{"formula": "MoAl11", "sg": "P-31m", "xc": "DFT (r2SCAN)", "crystal density [g/cm^3]": 3.48, "ΔE vs. competing phases [meV per atom]": 68, "E_coh [eV/atom]": 3.83, "density of states at the Fermi energy [per eV per atom]": 0.37}
{"formula": "YGaAl", "sg": "P-6m2", "xc": "phonons alone in PBEsol, at 300 K", "electron λ_mfp(300 K) [nm]": 6.9}
{"formula": "Li3BN2", "sg": "P42/mnm", "xc": "a calculation of effective masses (r2SCAN on HSE06's structure, without spin-orbit coupling)", "smallest principal effective mass of holes [m₀]": 0.99, "splitting between the top two valence bands at the VBM [eV]": 0.00, "minimum vertical separation between the two lowest conduction bands near the CBM (r2SCAN) [eV]": 0.00, "smallest separation ΔE_min to the next band for near-edge hole states [eV]": 0.00}
{"formula": "UTiNb₂O₁₀", "sg": "Fddd", "xc": "DFT (r2SCAN)", "formation enthalpy [eV/atom]": -3.10}
{"formula": "WCrP₂", "sg": "P6̄m2", "xc": "DFT (r2SCAN)", "cell volume per atom [Å3/atom]": 14.2}
{"formula": "CsSbO₂", "sg": "C2/c", "xc": "hybrid DFT (HSE06)", "calculated smallest direct gap [eV]": 3.43}
{"formula": "KCaMg₃Bi₃", "sg": "P6̄", "xc": "r2SCAN+rVV10", "formation enthalpy [eV/atom]": -0.38}
{"formula": "Cs₃Na₂TaO₅", "sg": "P1̄", "xc": "Boltzmann equation in r2SCAN", "coherence fraction κ_C/(κ_P + κ_C) at 300 K from r2SCAN BTE calculations [%]": 38, "directionally averaged lattice contribution to the thermal conductivity at 300 K (DFT, r2SCAN) [W/m·K]": 0.73, "highest-to-lowest directional ratio of lattice thermal conductivity κ_l at 300 K obtained by solving the BTE with r2SCAN force constants": 1.41, "r2SCAN BTE phonon thermal conductivity κ_ph in the direction of poorest heat conduction at 300 K [W/m·K]": 0.62, "⟨Γ/ω⟩ (phonon BTE, r2SCAN, 300 K) [%]": 5.9}
{"formula": "Cd₅Se₄I₂", "sg": "Pm", "xc": "optB86b-vdW", "crystal density [g/cm^3]": 5.38, "ΔE vs. competing phases [meV per atom]": 37}
{"formula": "CsNaSe", "sg": "P6₃/mmc", "xc": "DFT (r2SCAN)", "net magnetic moment μ [μ_B/atom]": 0.00}
{"formula": "AcAgPo₂", "sg": "P2₁/c", "xc": "hybrid DFT (HSE06)", "calculated smallest direct gap [eV]": 0.76}
{"formula": "LiCdBr₃", "sg": "R3c", "xc": "r2SCAN+rVV10", "net magnetic moment μ [μ_B/atom]": 0.00}
{"formula": "BaCd₂Pb₂", "sg": "I4/mmm", "case": "wavelength: 532, thickness: 10", "xc": "DFT (PBEsol)", "smallest eigenvalue of the plasma frequency tensor [eV]": 3.52, "optical reflectivity at a wavelength of 532 nm [%]": 59, "plasmonic figure of merit −ε′/ε″ at 532 nm": 0.42, "L*": 81, "colour coordinate a*": -2, "b* value": 4}
{"formula": "NaMgGa₄", "sg": "P6̄m2", "xc": "DFT (r2SCAN)", "formation enthalpy [eV/atom]": -0.17}
{"formula": "Cu2ZrGa", "sg": "Fm-3m", "xc": "DFT (PBEsol)", "Allen–Dynes logarithmic average frequency [meV]": 9.8, "London penetration depth λ_L in the clean limit [nm]": 44, "coherence length ξ of the defect-free superconductor [nm]": 1184, "twice the first moment of the Eliashberg function α²F(ω) [meV²]": 89}
{"formula": "calcium dichloride", "sg": "I4/m", "xc": "hybrid DFT (HSE06)", "net magnetic moment μ [μ_B/atom]": 0.00}
{"formula": "AcVO4", "sg": "I41/amd", "xc": "hybrid DFT (HSE06)", "calculated smallest direct gap [eV]": 4.74}
{"formula": "CrThGeO7", "sg": "R3m", "xc": "DFT (r2SCAN)", "formation enthalpy [eV/atom]": -2.40}
{"formula": "Cs₂GeSe₄", "sg": "C2/m", "xc": "hybrid DFT (HSE06)", "calculated E_gap [eV]": 2.58}
{"formula": "tantalum orthoborate", "sg": "I4₁/a", "xc": "DFT (r2SCAN)", "crystal density [g/cm^3]": 8.71, "ΔE vs. competing phases [meV per atom]": 208, "E_coh [eV/atom]": 6.97, "experiment": "TaBO4 (behierite, I41/amd): density = 7.86 g/cm³"}
{"formula": "LiAsP2O7", "sg": "P1", "xc": "DFT (r2SCAN)", "calculated E_gap [eV]": 5.01}
{"formula": "half-Heusler ZrCoBi", "xc": "r2SCAN, of the electrons alone", "refractive index": 4.318, "birefringence Δn": 0.000}
{"formula": "sodium tantalum oxide", "sg": "R3m", "xc": "DFT (r2SCAN)", "optical dielectric constant": 4.55}
{"formula": "gamma-nitrate of potash", "xc": "DFT (r2SCAN)", "cell volume per atom [Å3/atom]": 15.1, "experiment": "volume = 15.92 Å³/atom (diffraction)"}